TiIrSi2, (100) film, about 8 Å thick (on the ordered crystal's own axes), with Co for the outermost Ir
functional: GGA-PBE
density of states within about 0.2 eV of the Fermi level: 0.655 states/eV per atom

zinc-blende gallium(III) phosphide (space group No. 216), neutral Ga-on-P antisite defect, 32-atom cell, P-rich
functional: GGA-PBEsol
formation energy: 3.5 eV

Sn2Ge2Se3S5, sheet
functional: PBE+D3(BJ)
remark: doubtful
ionization potential: 6.4 eV

PX-phase lead titanium oxide, Bi at the Pb position, 1 in 8
functional: GGA-PBE
remark: doubtful
net spin moment of the cell: 0.333 μB
largest spin moment on one atom: 0.032 μB

Al2As2InSb (space group No. 44), (100) surface plane, 4.2 Å film
functional: GGA-PBEsol
ionization potential: 5.2 eV

La5Sb3 (space group No. 193), Pb at the Sb position, 1 in 12
functional: r²SCAN
substitution energy: 1.2 eV

fluorite-type cobalt disilicide, (111) surface plane, 15.5 Å film
functional: GGA-PBE
work function: 5.1 eV
observed: CoSi2 (Fm-3m): work function 4.77 eV (photoemission in ultrahigh vacuum)

Ru3RhAl4 (space group Im-3m), Cu substituting for Rh, 1 in 4
functional: r²SCAN
substitution energy: 1.3 eV

loellingite iron diarsenide, (010) surface plane, 18.0 Å film
functional: WC
work function: 5.0 eV

NbTa5 (space group No. 10), (100) surface plane, 5.7 Å film
functional: r2SCAN+D3(BJ)-ATM
surface energy: 3.2 J/m²

iron sesquisulfide (Fe2S3) (space group No. 167), (0001) surface plane, 6.9 Å film
functional: GGA-PBEsol
remark: doubtful
work function: 4.9 eV

hafnium germanate (HfGeO4) (space group No. 12)
functional: r²SCAN
remark: doubtful
hole mass (harmonic mean over directions): 2.384 m_e

Nb2S5SeTe2W2 (space group No. 6)
functional: PBE+D3(BJ)
volume: 20 Å³ per atom

rhombohedral perovskite potassium niobium oxide, Zr at the Nb position, 1 in 7
functional: GGA-PBE
substitution energy: 0.4 eV

GeMoSi (space group No. 107), Nb at the Mo position, 1 in 9
functional: GGA-PBE
substitution energy: -0.1 eV

AsCa2Rb2Sb (space group No. 99), neutral interstitial Rb, under +1.5% of biaxial strain in the (001) plane, 24-atom cell, from the pure elements
functional: SevenNet-0 (machine-learned potential)
formation energy: 0.4 eV

Pb2SeTe (space group P-1), (001) surface, 14.5 Å film
functional: HSE06@PBE
calculated smallest direct gap: 0.951 eV
observed: bulk PbSe0.5Te0.5 (alloy, Fm-3m): band gap 0.3 eV (300 K, optical gap)

N3Na3W (space group No. 9), Ca at the Na position (site 4 of 6), 1 in 12
functional: optB88-vdW
remark: doubtful: it includes the strain energy of another functional's geometry
substitution energy: -1.0 eV

silicon dioxide (SiO2) (space group No. 33), (010) surface plane, 17.8 Å film
functional: PBE0@PBE
ionization potential: 9.9 eV
observed: SiO2 (amorphous): ionisation energy 9.4 eV

As7Ga2In6P (space group No. 6), Zn at the Ga position (next to 3 As and 1 P), 1 in 4
functional: MACE-MPA-0 (machine-learned potential)
substitution energy: 0.2 eV

NiPt (space group R-3m), (10-10) surface, 4.6 Å film
functional: LDA
calculated band gap: 0.0 eV
observed: bulk Pt0.5Ni0.5 (alloy, disordered fcc, Fm-3m): band gap 0 eV (a metal, no gap)

MgSiO3 (space group C2/m), (001) surface, 11.1 Å film
functional: r²SCAN
surface energy: 1.7 J/m²

cadmium aluminum selenide (CdAl2Se4) (space group No. 141)
functional: GGA-PBEsol
lattice constant a: 7.657 Å
lattice constant c: 10.81 Å

HfN4TiZr2 (space group No. 25)
functional: optB88-vdW
remark: doubtful: it includes the strain energy of another functional's geometry
formation energy: -2.0 eV per atom

InAl2Sb3 (space group I-4m2), (100) surface, 6.7 Å film
functional: r2SCAN+D4
ionization potential: 5.0 eV

Cd3SeTe3Zn (space group No. 160)
functional: GGA-PBEsol
formation energy: -0.3 eV per atom

wurtzite Si0.5Ge0.5, (10-10) surface plane, 13.6 Å film, hydrogen-capped
functional: GGA-PBE
ionization potential: 4.3 eV

diamond cubic tin, (001) surface plane, 8.3 Å film, hydrogen-capped
functional: revPBE
electron affinity: 4.2 eV

SnSi4C5 (space group P3m1)
functional: GFN1-xTB (tight binding)
calculated widest gap near the Fermi level: 1.777 eV
calculated gap between filled and empty levels: 1.777 eV

C3Nb2Ta (space group No. 155)
functional: AM05
density of states within about 0.4 eV of the Fermi level: 0.747 states/eV per atom
energy of mixing from NbC and TaC in the P-6m2 structure: 0.286 meV/atom

ordered Ta0.5Nb0.5C (space group No. 187), (11-20) surface plane, 7.8 Å film
functional: GGA-PBE
surface energy: 3.4 J/m²

ZrSnS4 (space group Imma), (110) surface, 5.1 Å film
functional: LDA
calculated smallest direct gap: 0.940 eV